DFT results

formula & space group & theory & result & experiment \\
\hline
CeCs$_2$Cl$_4$F$_2$ & C2/m & r2SCAN+rVV10 & hole effective mass along the b axis 2.7 m_e; m*$_h$ (14° off [101]) 7.0 m_e; m*$_h$ (24° off [10$\bar{1}$]) 16 m_e & - \\
rubidium erbium scandium selenide (Rb$_3$ErSc$_2$Se$_6$) & C2/m & r2SCAN+rVV10 & shortest Sc–Se bond length 2.75 Å; shortest Er–Se bond length 2.83 Å; shortest Rb–Se bond length 3.33 Å & - \\
Zr$_4$AuC$_2$Bi & P$\bar{6}$m2 & r²SCAN & spectral reflectance R(λ) at 450 nm 41 %; spectral reflectance R(λ) at 550 nm 52 %; spectral reflectance R(λ) at 633 nm 52 %; spectral reflectance R(λ) at 650 nm 51 % & - \\
rhombohedral perovskite lanthanum manganite & - & HSE & computed energy gap 0.00 eV & LaMnO3 (orthorhombic perovskite, Pnma): band gap 1.3 eV \\